Formula	Space group	Case	Theory	Result	measured
Na2Ge3As2O12	R-3	-	a learned potential, on a structure that the potential relaxed and DFT didn't	V_MLIP (MLIP-relaxed geometry, not DFT-relaxed) 9.97 Å3/atom; E_f (MLIP energy and geometry, not DFT-relaxed) -1.801 eV atom⁻¹; MLP-predicted formation energy with respect to competing phases for a structure relaxed by the MLP only, without DFT 77 meV atom⁻¹	-
Cu4In	I4/m	-	DFT-r2SCAN	E_form 0.01 eV atom⁻¹	-
VCrB8	P2/m	-	DFT-r2SCAN	theoretical E_gap 0.00 eV	-
TlLuSe2	R-3m	compare: elements	DFT-PBEsol	volume calculated with the PBEsol functional 26.77 Å3/atom; PBEsol formation energy -1.306 eV atom⁻¹	-
Li13Pd3	P4/nmm	-	DFT-r2SCAN	E_form -0.20 eV atom⁻¹	-
Mg3Ni2Al2O8	C2/m	-	r2SCAN+U	E_form -2.64 eV atom⁻¹	-
Hf2Fe3Co3B4	P6/mmm	-	DFT-r2SCAN	crystallographic density Dx 10.00 g/cm3; energy relative to competing phases 238 meV atom⁻¹; cohesive energy 5.88 eV atom⁻¹; DOS at the Fermi level 0.46 per eV per atom	-
Sr3Al2P4	C2/c	-	DFT-r2SCAN	crystallographic density Dx 3.26 g/cm3; energy relative to competing phases -48 meV atom⁻¹; cohesive energy 4.09 eV atom⁻¹	-
NaBaNbS4	I-4	-	r2SCANh	theoretical E_gap 2.69 eV	-
scheelite-type PbWO4	I41/a	-	DFT-HSE06	cell volume per atom 15.3 Å3/atom	volume 15.28 Å³/atom (diffraction)
LaNi2Sn2	P21/m	ISPIN = 1	DFT-r2SCAN	crystallographic density Dx 8.08 g/cm3; cohesive energy 4.53 eV atom⁻¹; DOS at the Fermi level 0.61 per eV per atom	-
CoNiSn	P63/mmc	-	DFT-r2SCAN	cell volume per atom 13.8 Å3/atom	volume 12.76 Å³/atom (diffraction)
K2Be2MnS4	C2/c	transition: Néel	PBE force theorem, mean field	Néel temperature in the mean-field approximation (force theorem) 1546 K	-
InBr	P-3m1	-	r2SCAN+rVV10	cell volume per atom 32.9 Å3/atom	InBr (Cmcm): volume 32.67 Å³/atom (diffraction)
LaSeF	P63/mmc	-	r2SCAN+D4	E_form -3.37 eV atom⁻¹	-
Rh11Pt7B2	Pm	-	DFT-r2SCAN	net magnetization 0.00 Bohr magnetons per atom	-